With SevenNet-l3i5 (machine-learned potential), we obtain for ordered Al0.75In0.25P (P-43m) ((001) in-plane biaxial strain of +0.5%) a volume of 22.3 Å³ per atom. Calculations on YSc2In2N5 (Cm) (-1% biaxial strain in the (001) plane) with r2SCAN+rVV10 yield an electron effective mass of 0.46 electron masses. Calculations on Li12Au4SO11 (Amm2) with DFT (PBEsol) yield a lattice constant a of 3.665 Å, a lattice constant b of 12.96 Å, a lattice constant c of 13.09 Å, a density of 5.763 g/cm³, a mean distance to the nearest neighbour of 1.947 Å and a shortest distance from Au to its first shell of neighbours of 1.985 Å. Calculations on BiFeO3 (P4mm) with PBE+U (remark: not the ground state) yield a largest spin moment on one atom of 4.098 μB. In the lab, BiFeO3 (R3c) shows an ordered moment of 3.75 μB (for Fe). With DFT (PBE), we obtain for ordered PbHf0.5Ti0.5O3 (P4/mmm) a computed smallest direct gap of 2.291 eV. With PBE+D3(BJ), we obtain for Sn3S2Se4 (P-3m1) (P-3m1-type order, 33% pairs of dissimilar atoms) a density of 5.558 g/cm³, a mean distance to the nearest neighbour of 2.668 Å, a lattice constant a of 3.778 Å and a lattice constant c of 17.79 Å. With PET-MAD-S 1.6 (machine-learned potential), we obtain for ordered AlSe0.25S0.75 (Pm) a formation energy of -0.92 eV per atom. Calculations on Cd2SSe (P3m1) (at 1 GPa) with DFT (PBEsol) yield a change in volume of -1.674 %. Calculations on ordered Sc0.5In0.5N (Pmmm) with B3LYP (remark: doubtful: it includes the strain energy of another functional's geometry) yield an energy relative to the Pmm2 order of -14.39 meV/atom. Calculations on GeTiO3 (R-3) ((0001) in-plane biaxial strain of -1%) with rev-vdW-DF2 yield a volume of 14.0 Å³ per atom. With DFT (PBE), we obtain for ZrHfSi2 (Pmmm) a density of states within about 0.2 eV of the Fermi level of 0.443 states/eV per atom and a mean Fermi velocity of 4.424 10⁵ m/s. Calculations on B1 NaBr with PBE+SOC (remark: without LO-TO splitting) yield a highest zone-center phonon of 139 cm⁻¹. As measured, NaBr (Fm-3m) has a highest zone-centre phonon of 135 cm⁻¹ (film, far-infrared transmission). With HSE06 hybrid DFT, we obtain for a 2D slab of SnSTe (remark: doubtful: this k-mesh is coarse for a metal) a work function of 4.93 eV. Calculations on Y2ScAsN4 (Pmm2) with DFT (PBE) (remark: doubtful: the gap is so narrow that the bands may be inverted) yield an electron effective mass of 0.54 electron masses. With DFT (PBEsol), we obtain for β-Si3N4 (P63/m) (+1% biaxial strain in the (11-20) plane) a strain normal to the (11-20) plane of -0.741 %. With DFT (PBEsol), we obtain for La4Y2O9 (C2/m) (at 5 GPa) a lattice constant a of 13.30 Å, a lattice constant b of 3.796 Å, a lattice constant c of 8.766 Å, a density of 6.724 g/cm³, a mean distance to the nearest neighbour of 2.297 Å and a shortest distance from La to its first shell of neighbours of 2.307 Å. Calculations on Pb3ZrTi2O9 (Cmmm) with r2SCAN meta-GGA yield an electron effective mass of 0.75 electron masses. With HSEsol, we obtain for LaPb2TaO6 (R3) a computed smallest direct gap of 3.355 eV. Calculations on ordered MoS0.5Se1.5 (P-3m1) with r2SCAN+D3(BJ) yield a volume of 19.8 Å³ per atom. Calculations on ZrMo2O8 (P-3m1) with PBE+D3(BJ) yield a lowest optical phonon at the zone centre (negative if imaginary) of 34.13 cm⁻¹, a mean electronic relative permittivity of 4.017, a long-wavelength refractive index (mean over directions) of 2.004 and a birefringence (extraordinary less ordinary index) of -0.183. Calculations on ordered MgS0.5Se0.5 (P4/mmm) (under uniaxial strain of +1.5% in the [110] direction, other dimensions fixed) with DFT (PBEsol) yield a hole mass (harmonic mean over directions) of 0.396 m_e, an energy relative to the unstrained cell of 1.686 meV/atom and a uniaxial stress, positive in tension of 1.904 GPa. With DFT (PBEsol), we obtain for ordered Hf0.5Zr0.5SiO4 (I-4m2) (-0.8% strain applied along the [100] axis) (remark: doubtful) an electron effective mass of 1.83 electron masses. With DFT (PBEsol), we obtain for ZnC2Se2 (Pc) ((010) in-plane biaxial strain of +2.4%) a volume of 15.5 Å³ per atom. With HSEsol, we obtain for HfTiO4 (I41/a) a computed band gap of 4.88 eV. Experimentally, HfTiO4 (orthorhombic, Pbcn) has an optical gap of 3.42 eV (film, annealed, indirect allowed transition, XPS Hf:Ti 0.38:0.62, optical absorption).